Computed values

Crystal; Space group; System; measured; Functional; Result
thallous sulfide; P-3, No. 147; -; Tl2S (R-3): band gap 1.0 eV (approximate); HSE06; theoretical minimum vertical gap between the valence and conduction bands 1.39 eV
Y3CoNi2Ga3; P-62m, No. 189; spin polarisation off; -; r²SCAN; K_0 103 GPa
SrTaF7; Cmcm, No. 63; -; -; r²SCAN; total magnetic moment per atom 0.00 μB per atom
rhombohedral BaCeO3; R-3c; -; BaCeO3 (perovskite, Pnma): band gap 3.2 eV; HSE06; theoretical bandgap 4.13 eV
Mg2MnH7; P4_2nm, No. 102; -; -; HSE06; theoretical bandgap 3.90 eV
MoCr2C2N; R-3m, No. 166; -; -; PBE; K_0 339 GPa
SrRu2GeB; F222; -; -; PBE; formation energy -0.34 eV atom⁻¹
terbium oxysulfide; P-3m1, No. 164; -; formation enthalpy -1763 kJ/mol, or -3.654 eV/atom (powder, average of compiled experimental values); r²SCAN; formation energy -3.54 eV atom⁻¹
NaScSnS4; P4_122, No. 91; -; -; r²SCAN; "ρ_calc 3.19 g cm⁻³; formation energy with respect to competing phases 70 meV/atom; atomization energy per atom 4.18 eV atom⁻¹"
Nb2VCoP2; Pmc2_1, No. 26; -; -; r²SCAN; "shear modulus 119 GPa; modulus of elasticity 305 GPa"
Ti2O3(SO4); Cccm, No. 66; -; -; HSE06; mean atomic volume 17.8 Å^3/atom
SrCa2WO6; Pc, No. 7; -; -; PBE0; theoretical bandgap 5.54 eV
delafossite CuBO2; -; -; -; r2SCAN+rVV10; theoretical bandgap 1.84 eV
Pb(BF4)2; C2, No. 5; -; -; r²SCAN; mean atomic volume 14.7 Å^3/atom
Sr2PbTiO6; P21/c; -; -; DD-r2SCANH with spin-orbit coupling; theoretical bandgap 3.74 eV
CuMoTe2Cl; P-3m1, No. 164; -; -; r²SCAN; clamped-ion permittivity ε_∞ computed with the r2SCAN functional 11.78